Simulation summary

Within PBE0, NaAsSe2 (space group R3m) is found to have a theoretical E_gap of 1.69 eV. In experiments on NaAsSe2 (Pc), the band gap is 1.75 eV (powder, optical absorption edge).